First-principles data

compound  symmetry  case  expt.  method  remark  theoretical band gap [eV]
rutile NbO2  P42/mnm  -  NbO2 (I41/a): band gap 0.88 eV  HSEsol  -  0.00
InGa₃SeS₃  P3m1  uniaxial strain ∥ [0001]: -3%  -  GW (G0W0@PBE)  -  1.78
Sn₃GeSi₆  R3m  -  -  r²SCAN+SOC  -  0.00
SnSiO4  Cmmm  +2.4% biaxial strain in the (001) plane, other dimensions held  -  PBEsol  -  1.61
PtNi₃GeSi₃  Pm  under 8 GPa  -  PBEsol  -  0.00
MgPb2TeO6  Fm-3m  -  -  LDA  -  1.81
SnSi₂CGe₂  P3m1  -  -  LDA (VWN)  -  0.00
CsAu₂Br₃  Cmcm  -  -  LAK  -  1.81
CoFe₂Ni  P4mm  -  -  PBE  -  0.00
Ga₄Sb₃As  P-43m  uniaxial strain ∥ [001]: -1%  unstrained GaAs0.25Sb0.75 (alloy, F-43m): band gap 0.68 eV (polycrystal, 300 K, optical)  PBEsol  -  0.00
zinc tin antimonide (ZnSnSb₂)  I-42d  under 4 GPa  ZnSnSb2 (I-42d) at ambient pressure: band gap 0.4 eV  r²SCANh  -  0.92
Sc2Ga3BN6  Cm  on the lattice of Sc2Al3BN6  -  PBE  -  2.18
La2YLuO6  P3m1  -0.5% uniaxial strain along [0001]  -  HSE06@PBE  -  5.99
Ge₃Si  R-3m  -  -  HSEsol  -  0.82
Ag₂Cu₂SeTe  P4mm  -  -  HSE06  -  0.00
Pb₂TiSnO₆  Amm2  [001]–[010] shear strain: +6.75%  -  PBE  -  2.05
MgGeTi₂O₆  R3  -  -  HSE06  -  2.65
Sn₃S₂Se  Immm  (100) in-plane biaxial strain of -3%  -  PBE  -  0.00
sodium trifluorozincate (NaZnF₃)  Pnma  -  -  PBE0@PBE  -  7.25
Nb₂CS MAX phase  -  -  band gap 0 eV (a metal, no gap)  LDA  -  0.00
elemental silicon (Si)  -  -  band gap 1.12 eV (cubic, 298 K)  HSE06  -  1.18
ScMn₂AlC  P4/mmm  alternating spin-up and spin-down (001) planes  -  LDA  -  0.00
TlGaSSe  P-6m2  +2% strain along [1-100], no Poisson relaxation  -  PBE+D3(BJ)  -  0.00
Zr3Si3N8  R3  -1.5% biaxial strain in the (0001) plane  -  HSE06@PBE  -  3.93
Hg3SSeTe  P3m1  +1.6% biaxial strain in the (0001) plane  -  PBE0  doubtful: the k-mesh, or the interpolation on it, may be too coarse  0.66
CaPbHf2O6  P4mm  -  -  r2SCAN  -  3.54
Sc2MnS4Cl2  I4/mmm  +0.75% shear strain between [110] and [001]  -  r²SCAN+rVV10  -  0.00
Mg3CdO4  Pm-3m  +2% biaxial strain in the (001) plane, other dimensions held  -  HSE06@PBE  -  2.44
WCrSi₄  Cmmm  (001) in-plane biaxial strain of -1.6%  -  BLYP  -  0.00
LaNiO3  Pm-3m  at 3 GPa  LaNiO3 (R-3c) at ambient pressure: band gap 0 eV (a metal, no gap)  rSCAN  -  0.00
TiW₂NbSi₄  Pmm2  uniaxial strain ∥ [100]: +0.8%  -  PBE  -  0.00
Ti₃NiSi₄  Pmc2₁  +1% (001) biaxial strain, out-of-plane dimension fixed  -  PBE  -  0.00